{"compound": "Hf₂CrN₃", "space_group": "Immm, #71", "method": "HISS", "remark": "doubtful", "mean atomic volume [A^3/atom]": 11}
{"compound": "Hf₂GeN", "space_group": "P6₃/mmc, #194", "system": "(0001) plane strained biaxially by -2.4%", "method": "SevenNet-l3i5 (machine-learned potential)", "mean atomic volume [A^3/atom]": 15}
{"compound": "Ti₂RhPdGa₂", "space_group": "P6̄m2, #187", "method": "r²SCAN", "mean atomic volume [A^3/atom]": 15}
{"compound": "CsNaSe", "space_group": "P4/nmm", "method": "MACE-MPA-0 (machine-learned potential)", "mean atomic volume [A^3/atom]": 34, "experimental value": "volume = 33.56 Å³/atom (diffraction)"}
{"compound": "Mg2NiO3", "space_group": "Immm", "system": "-1% uniaxial strain along [100]", "method": "HSE06", "mean atomic volume [A^3/atom]": 9}
{"compound": "Hf₂TiTe₃H₆", "space_group": "Cm, #8", "method": "PET-OMAD-S (machine-learned potential)", "mean atomic volume [A^3/atom]": 13}
{"compound": "RuPb₂", "space_group": "I4/mcm, #140", "method": "LDA", "mean atomic volume [A^3/atom]": 21}
{"compound": "PbH₄O₂BrCl", "space_group": "Cm, #8", "method": "HSE06", "mean atomic volume [A^3/atom]": 20}
{"compound": "Cs₂PtH₄", "space_group": "I4/mmm, #139", "method": "r²SCAN", "mean atomic volume [A^3/atom]": 24}
{"compound": "RbNaPtC₂", "space_group": "P3m1, #156", "method": "r²SCAN", "mean atomic volume [A^3/atom]": 23}
{"compound": "ZrSnO₄", "space_group": "I4₁md, #109", "method": "LDA", "mean atomic volume [A^3/atom]": 12}
{"compound": "PdAuNiSn₂", "space_group": "P3m1, #156", "system": "(101̄0) plane strained biaxially by +0.5%", "method": "r²SCAN", "mean atomic volume [A^3/atom]": 18}